DFT results

ordered Ga4Sn0.5Ge0.5O8 (#2) (biaxially strained by -1% in the (010) plane) was studied in r²SCAN, where its electron band mass equals 0.28 m₀.
Within PBE0@PBE, antifluorite Rb2Se (Fm-3m) (+0.8% biaxial strain in the (110) plane) is found to have a calculated electronic band gap of 3.3 eV.
A 2D sheet of Hg3AsSe4I (isotropic in-plane strain of +2%) was studied in LDA, where its energy difference ΔE with respect to the unstrained lattice equals 4.241 meV atom⁻¹ and its average in-plane stress σ2D (+ tensile, − compressive) equals 0.585 N/m.
Within HSE06@PBE, BaPbO2 (#28) (uniaxial strain ∥ [100]: +3%) is found to have a calculated electronic band gap of 2.4 eV.
WO3 (#63) (uniaxial strain ∥ [100]: -2%) was studied in PBE, where its lowest q = 0 optical phonon frequency ν_opt (minus sign if imaginary) equals -69.91 cm^-1.
Within PBE, willemite-II Si3N4 (biaxially strained by +3% in the (001) plane) is found to have a total (electronic + ionic) dielectric constant of 10. In the lab, unstrained Si3N4 (amorphous) shows a static permittivity of 7.5.
Sb2Te3 (#71) was studied in SevenNet-l3i5 (machine-learned potential) (remark: doubtful: it includes the strain energy of another functional's geometry), where its relative energy E_rel (reference: Pnma structure) equals 87.92 meV atom⁻¹.
Within HSE06, MoSeS (#164) (biaxially strained by +1.2% in the (0001) plane) is found to have a calculated direct gap Eg,dir of 2.028 eV.
Fe3Ni5 (#25) (biaxially strained by +0.5% in the (001) plane) was studied in PBE, where its DOS near EF (about ±0.2 eV) equals 1.008 states/eV per atom, its spin polarisation near the Fermi level equals -65.43 %, its largest local magnetic moment (spin contribution) equals 2.678 Bohr magnetons, its energy difference ΔE with respect to the unstrained lattice equals 0.558 meV atom⁻¹ and its mean in-plane normal stress in the tension-positive convention equals 1.685 GPa.
MoN (#216) was studied in PBEsol, where its V/N equals 12 Å³/atom. In experiments on MoN (P63mc), the volume is 10.01 Å³/atom (diffraction).
BaCu2O2 (#141) was studied in rigid-ion Morse (force field) (remark: doubtful: it relaxed to a cell whose proportions differ from the given one's by over 8%), where its V/N equals 16 Å³/atom. As measured, it has a volume of 16.48 Å³/atom (diffraction).
Al3AsSb2 (#44) (biaxially strained by -3% in the (001) plane) was studied in PBE, where its calculated direct gap Eg,dir equals 1.101 eV.